Computed values

According to HSEsol, trigonal CuSnSb in P3m1 (remark: without LO-TO splitting) has a highest optical phonon frequency at Γ of 196 cm-1. According to PBEsol+DMFT, rhombohedral Ni₅Pb in R32 has a largest screened d-shell local moment in the paramagnetic phase of 0.223 Bohr magnetons, a maximum instantaneous local moment of a d shell of 1.008 Bohr magnetons and a quasiparticle mass renormalisation of 1.966. According to PBEsol, tetragonal Ti₂Co in I4/mcm has a heat of formation of -0.29 eV/atom. At the r2SCAN level, tetragonal Si₅C in I4̄m2 (+1.5% biaxial strain in the (001) plane) shows an a of 3.632 Å, a cell parameter along the c axis of 15.26 Å, a density ρ of 2.514 g cm⁻³, a mean NN distance of 2.183 Å, a shortest Si–neighbor distance in the first coordination shell of 2.070 Å and a maximum first-shell bond length around silicon of 2.304 Å. At the PET-OMAD-S (machine-learned potential) level, Zn4Hf4BiSb3 in I4mm shows a cell volume per atom of 20.9 Å³/atom. According to r2SCAN+rVV10, cubic Co₄Ti₃Fe in Im3̄m has a D(E) averaged from about 0.2 eV below to about 0.2 eV above EF of 0.569 states/eV per atom, a spin polarization near EF of 62.24 % and a maximum local spin moment of 3.221 Bohr magnetons. At the SOGGA level, cubic Mg₂AlNbO₆ in Fm3̄m shows a heat of formation of -2.44 eV/atom. According to PBEsol, orthorhombic IrRh in Pmmn (remark: doubtful) has an average band velocity magnitude at EF of 4.800 10⁵ m/s. At the r2SCAN level, Y2ScInN4 in Cmmm (-2.4% biaxial strain in the (001) plane) (remark: without LO-TO splitting) shows a highest optical phonon frequency at Γ of 660 cm-1. At the HSE06 level, hexagonal TiAlGe in P6̄2m (on the lattice of ScAlGe) shows a D(E) averaged from about 0.2 eV below to about 0.2 eV above EF of 0.304 states/eV per atom, a spin polarization near EF of -18.33 % and a maximum local spin moment of 0.732 Bohr magnetons. According to rVV10, rhombohedral SnGe₂Sb₂Te₆ in R3m has a lowest ω_opt(Γ) (< 0 if imaginary) of 23.51 cm-1. Experimentally, InFeO3 (P63/mmc) at ambient pressure has a = 3.327, c = 12.175 Å (296 K, diffraction). At the r2SCAN level, hexagonal InFeO₃ (at 6 GPa) (remark: not the ground state) shows an a of 3.325 Å, a cell parameter along the c axis of 12.04 Å, a density ρ of 6.301 g cm⁻³, a mean NN distance of 1.996 Å, a shortest Fe–neighbor distance in the first coordination shell of 1.919 Å and a maximum first-shell bond length around iron of 1.982 Å.